DFT results

CGe12Si3 in P3m1 by BEEF-vdW => cell volume per atom 22.0 Å3/atom
Ti2Cd in P63/mmc by MACE-MPA-0 (machine-learned potential) => cell volume per atom 18.4 Å3/atom [experiment: Ti2Cd (I4/mmm): volume 18.36 Å³/atom (diffraction)]